Within DFT (PBE), pentacalcium fluoride triphosphate (space group P6_3/m) is found to have an a of 9.503 Å and a lattice parameter c of 6.913 Å. In the lab, Ca5(PO4)3F (P63/m) shows a = 9.368, c = 6.884 Å (hexagonal).

Within vdW-DF-cx, A15 Mo3Ga (space group Pm-3n) is found to have an a of 4.922 Å. When Mo3Ga (Pm-3n) is measured, a = 4.938 Å (2 K, diffraction).

Within DFT (r2SCAN), Na5Al3F14 (space group P4/mnc) is found to have an a of 6.943 Å and a lattice parameter c of 10.351 Å. In the lab, it shows a = 7.01, c = 10.41 Å (chiolite).

Within DFT (PBE), BaNd2O10Ti3 (space group P2_1/m) is found to have an a of 7.770 Å, a unit-cell edge length b of 7.660 Å, a lattice parameter c of 14.515 Å and a beta of 97.57 deg.

calcite calcium carbonate (space group R-3c) was studied in HSE06+D3, where its a equals 4.981 Å and its lattice parameter c equals 16.863 Å. Experimentally, it has a = 4.99, c = 17.1 Å (calcite).

Within B3LYP, β-pyrochlore CsO6Os2 is found to have an a of 10.238 Å. Experimentally, CsO6Os2 (Fd-3m) has a = 10.149 Å (β-pyrochlore).

Within HSEsol, CsInTe2 (space group C2/c) is found to have an a of 12.363 Å, a unit-cell edge length b of 12.363 Å, a lattice parameter c of 18.025 Å and a beta of 99.83 deg.

Within DFT (PBEsol), O21Se6Sr4V2 (space group Fdd2) is found to have an a of 12.078 Å, a unit-cell edge length b of 25.328 Å and a lattice parameter c of 12.814 Å. When it is measured, a = 12.158, b = 25.161, c = 12.859 Å (296 K, diffraction, on the paper's own axes).

B3KO9Zn4 (space group P2/c) was studied in rev-vdW-DF2, where its a equals 6.902 Å, its unit-cell edge length b equals 5.019 Å, its lattice parameter c equals 12.514 Å and its beta equals 92.54 deg.

trinickel diborate (space group Pnnm) was studied in r²SCAN+D4, where its a equals 4.457 Å, its unit-cell edge length b equals 5.403 Å and its lattice parameter c equals 8.243 Å. Measurements on it find a = 4.459, b = 5.396, c = 8.297 Å (diffraction, on the paper's own axes).

Within vdW-DF-cx, ClMoNa3O4 (space group P4/nmm) is found to have an a of 7.539 Å and a lattice parameter c of 5.358 Å. As measured, ClMoNa3O4 (P4/nmm) has a = 7.494, c = 5.341 Å (296 K, diffraction).

MoF5 (space group C2/m) was studied in r²SCANh, where its a equals 9.606 Å, its unit-cell edge length b equals 14.257 Å, its lattice parameter c equals 5.177 Å and its beta equals 96.08 deg. In the lab, it shows a = 9.65, b = 14.245, c = 5.31 Å (293 K, powder XRD, on the paper's own axes).

Within DFT (PBEsol), caesium hydroxide (space group Cmc2_1) is found to have an a of 4.303 Å, a unit-cell edge length b of 11.125 Å and a lattice parameter c of 4.383 Å.

LaNi12B6 (space group Cmc21) was studied in revTPSS, where its a equals 9.485 Å, its unit-cell edge length b equals 7.317 Å and its lattice parameter c equals 10.947 Å. Measurements on LaNi12B6 (Cmc21) find a = 9.598, b = 7.414, c = 11.075 Å (diffraction, on the paper's own axes).

Ga4Se7Sn (space group Pc) was studied in revPBE, where its a equals 7.832 Å, its unit-cell edge length b equals 6.953 Å, its lattice parameter c equals 13.550 Å and its beta equals 105.37 deg. In the lab, Ga4Se7Sn (Pc) shows a = 7.577, b = 6.666, c = 13.023 Å (293 K, X-ray diffraction, on the paper's own axes).

Within MS2, C40 CrSi2 (space group P6222) is found to have an a of 4.378 Å and a lattice parameter c of 6.294 Å. In the lab, it shows a = 4.42 Å (γ hP9).